Simulation summary

* ordered Hf0.25Zr0.5Ti0.25N (Pmm2, no. 25), +1% strain applied along the [100] axis: PET-OMat-S (machine-learned potential) energy relative to the unstrained structure 1.422 meV per atom, uniaxial stress (+ tensile, − compressive) 3.847 GPa
* TaMo2ReS8 (Pmm2, no. 25): vdW-DF-C09 (remark: doubtful: it includes the strain energy of another functional's geometry) formation enthalpy -1.0 eV per atom
* Na2La2Si3O10 (I4/mmm, no. 139): DFT (PBEsol) compression modulus 156 GPa
* Sc2AlN3 (P-3m1, no. 164): SevenNet-l3i5 (machine-learned potential) V/N 10 Å³ per atom
* TiMoSSe3 (P3m1, no. 156): r²SCAN+rVV10 (remark: doubtful: it includes the strain energy of another functional's geometry) formation enthalpy -1.0 eV per atom
* HfSi5N8 (Pm, no. 6): PET-OMat-S+D3(BJ) (machine-learned potential) lowest ω_opt(Γ) (< 0 if imaginary) 30.37 1/cm
* TiZn2 (P6_3/mmc, no. 194), -0.5% strain applied along the [11-20] axis: PET-OMat-S (machine-learned potential) energy relative to the unstrained structure 0.199 meV per atom, uniaxial stress (+ tensile, − compressive) -0.818 GPa
* Y2Se3, sheet: SevenNet-l3i5 (machine-learned potential) formation enthalpy -1.8 eV per atom
* GaAlO3 (Cm, no. 8), +1.6% strain applied along the [001] axis: HSEsol calculated band gap E_g 4.9 eV; vs lab value: GaAlO3 (alloy, R-3c): band gap = 6.45 eV (film, XPS energy-loss onset)
* Sc3AlN4 (I4/mmm), +1% biaxial strain in the (001) plane: DFT (PBEsol) lattice parameter along the a axis 4.454 angstrom, lattice parameter c 8.655 angstrom, crystallographic density D_x 4.213 g/cm^3, average distance from each atom to its closest neighbor 2.138 angstrom, minimum first-shell distance around N 2.074 angstrom, maximum first-shell bond length around nitrogen 2.254 angstrom
* ordered Ni3Ge0.5Si0.5 (P4/mmm, no. 123), (001)-plane biaxial strain: -2.4%: DFT (PBEsol) V/N 10 Å³ per atom
* LaRu2BiO6 (R32, no. 155): DFT (PBEsol) mean density of states in a window of roughly ±0.2 eV centred on E_F 0.549 states/eV per atom, near-E_F spin polarization -59.92 %, highest spin moment of any atom 0.734 Bohr magnetons
* BaCd2PAs (P4mm): BLYP hole effective mass (harmonic mean over directions) 0.376 m_e
* Cu2Al2SbPCl2 (C2, no. 5), (100)-plane biaxial strain: -1.6%: PET-OMat-S (machine-learned potential) V/N 25 Å³ per atom
* HfZr3O8 (P-42m), -3% biaxial strain in the (110) plane: RPBE (remark: doubtful) electron effective mass 1.36 m_e
* defect chalcopyrite HgGa2Se4 (I-4), -1.5% uniaxial strain along [001]: HSE06@PBE calculated band gap E_g 1.8 eV; vs lab value: unstrained HgGa2Se4 (I-4): band gap = 1.95 eV (300 K, unpolarized, optical absorption)
* TiCo (P-6m2): MACE-MPA-0 (machine-learned potential) formation enthalpy -0.1 eV per atom; vs lab value: TiCo (Pm-3m): formation enthalpy = -82.6 kJ/mol (298 K, direct synthesis calorimetry)
* GeSi2N4 (Pm, no. 6), (001)-plane biaxial strain: +3%: DFT (PBE) hole effective mass (harmonic mean over directions) 1.143 m_e, average in-plane stress (tensile positive) 11.41 GPa
* CaAl2ZrO6 (R32, no. 155), external pressure of 3 GPa: rigid-ion Morse (force field) V/N 10 Å³ per atom
* ZnO, (0001)-plane biaxial strain: -1.6%: SevenNet-l3i5+D3(BJ) (machine-learned potential) lowest ω_opt(Γ) (< 0 if imaginary) 84.77 1/cm
* VAlN (P4/nmm, no. 129): PET-MAD-S 1.6 (machine-learned potential) formation enthalpy -0.7 eV per atom
* Zr9Nb (P-6m2, no. 187), external pressure of 10 GPa: DFT (r2SCAN) mean density of states in a window of roughly ±0.2 eV centred on E_F 1.032 states/eV per atom
* NbN (P-62m, no. 189): SevenNet-0 (machine-learned potential) formation enthalpy -0.9 eV per atom; vs lab value: NbN (phase not stated): formation enthalpy = -59 kcal/mol (298 K)
* KLiTe (P4/nmm), +1.5% biaxial strain in the (001) plane: DFT (PBEsol) electron effective mass 0.24 m_e
* SnSi2Ge3 (Imm2, no. 44): hybrid DFT (HSE06) calculated band gap E_g 0.8 eV
* Sc5InAlN7 (Cm), -0.8% biaxial strain in the (001) plane: DFT (PBEsol) electron effective mass 0.41 m_e
* ordered MoZr0.5Ti0.5N2 (Pmm2, no. 25): DFT (r2SCAN) mean density of states in a window of roughly ±0.2 eV centred on E_F 0.489 states/eV per atom
* SrO (Fm-3m, no. 225), lattice fixed to that of BaO: GLLB-SC hole effective mass (harmonic mean over directions) 1.371 m_e
* TiSiTe, two-dimensional crystal, lattice fixed to that of ZrSiTe: DFT (LDA) vacuum work function 5.0 eV
* ZrTa2WC4 (Cmmm, no. 65), (010)-plane biaxial strain: +3%: PET-OMat-S (machine-learned potential) V/N 12 Å³ per atom
* heazlewoodite (Ni3S2), (0001)-plane biaxial strain: +3%: DFT (r2SCAN) V/N 14 Å³ per atom; vs lab value: unstrained Ni3S2 (R32): volume = 13.50 Å³/atom (diffraction)
* WSi2 (Fm-3m): SevenNet-0 (machine-learned potential) E − E(P6222) 437.2 meV per atom